With HSE06 hybrid DFT, we obtain for Ga4Al2AsSb5 (space group #5) (-0.5% isotropic strain within the (001) plane) a volume of 27.7 Å³/atom. Calculations on Mg6Si2NF (space group Fm-3m) with DFT (PBEsol) yield a volume of 15.5 Å³/atom. With DFT (PBEsol), we obtain for La2CuO4 (space group Cmce) a volume of 13.3 Å³/atom. When La2CuO4 (Cmce) is measured, the volume is 13.63 Å³/atom (diffraction). With r²SCAN+rVV10, we obtain for hafnium nickel sulfide (HfNi4S4) (space group #121) (-0.5% isotropic strain within the (110) plane) a volume of 16.2 Å³/atom. Calculations on In3Ga3Sb2As4 (space group #156) with PET-MAD-S 1.6 (machine-learned potential) yield a volume of 27.7 Å³/atom. Calculations on intermetallic VReFe4 (space group #216) (-2% isotropic strain within the (001) plane) with r2SCAN meta-GGA (remark: doubtful) yield a volume of 12.1 Å³/atom. With r2SCAN meta-GGA, we obtain for magnesium aluminum selenide (MgAl2Se4) (space group #82) a volume of 25.5 Å³/atom. With SevenNet-0 (machine-learned potential), we obtain for intermetallic RhCo3Ni2Ga6 (space group #139) (+1.5% isotropic strain within the (110) plane) a volume of 12.5 Å³/atom. Calculations on Cd3GeO (space group #221) with DFT (PBEsol) yield a volume of 18.7 Å³/atom. With HSEsol+SOC, we obtain for B8 AlAs (-2% axial strain in the [0001] direction) a volume of 17.5 Å³/atom. Experimentally, unstrained AlAs (F-43m) has a volume of 22.67 Å³/atom (diffraction). Calculations on Cd2Sn2SiO8 (space group #12) with PBEsol+D3(BJ) yield a volume of 12.6 Å³/atom. Calculations on NaCdPS4 (space group #82) with r2SCAN meta-GGA yield a volume of 26.6 Å³/atom. Calculations on intermetallic BaRh3Ni2 (space group #191) with PET-OMat-S (machine-learned potential) yield a volume of 17.2 Å³/atom. Calculations on MnFe3Pd3Ni (space group Pmm2) (at 8 GPa) with PET-OMat-S (machine-learned potential) yield a volume of 12.0 Å³/atom. With BEEF-vdW, we obtain for Cu2ZnSnS2Se2 (space group #42) a volume of 22.7 Å³/atom. With PET-OMat-S (machine-learned potential), we obtain for calcium lanthanum yttrium telluride (CaLaY2Te4) (space group #74) (ordered Imma structure with 62% unlike-atom pairs) a volume of 31.3 Å³/atom. Calculations on Pb4Sn2Te3Se3 (space group #12) with DFT (PBEsol) yield a volume of 29.9 Å³/atom. Calculations on rubidium zinc cadmium arsenide (Rb2ZnCdAs2) (space group #115) with PET-OMat-S (machine-learned potential) yield a volume of 29.2 Å³/atom. With CHGNet 0.3.0+D3(BJ) (machine-learned potential), we obtain for 1T-HfS2 (+1% axial strain in the [0001] direction) a volume of 21.9 Å³/atom. Calculations on CdBe4SSe4 (space group #160) with HSE06 hybrid DFT yield a volume of 18.5 Å³/atom. With LAK, we obtain for B2 RuAl (space group #221) (-1.6% isotropic strain within the (110) plane) a volume of 13.3 Å³/atom. In experiments on unstrained RuAl (Pm-3m), the volume is 13.39 Å³/atom (diffraction). Calculations on lanthanum yttrium bismuth telluride (La2YBiTe2) (space group #44) (+1.2% axial strain in the [001] direction) with PET-OMat-S (machine-learned potential) yield a volume of 33.5 Å³/atom. With DFT (PBEsol), we obtain for nickel aluminum selenide (Ni6AlSe2) (space group #107) a volume of 12.8 Å³/atom. Calculations on cesium silver fluoride (CsAgF4) (space group #123) with SevenNet-0 (machine-learned potential) yield a volume of 19.8 Å³/atom.